{"compound": "PdRuFe2", "space_group": "#47", "method": "r2SCAN", "net magnetic moment μ [Bohr magnetons per atom]": 1.4}
{"compound": "rock-salt SnSe", "method": "r2SCAN", "cell volume per atom [A^3/atom]": 27, "experiment": "volume = 27.27 Å³/atom (diffraction)"}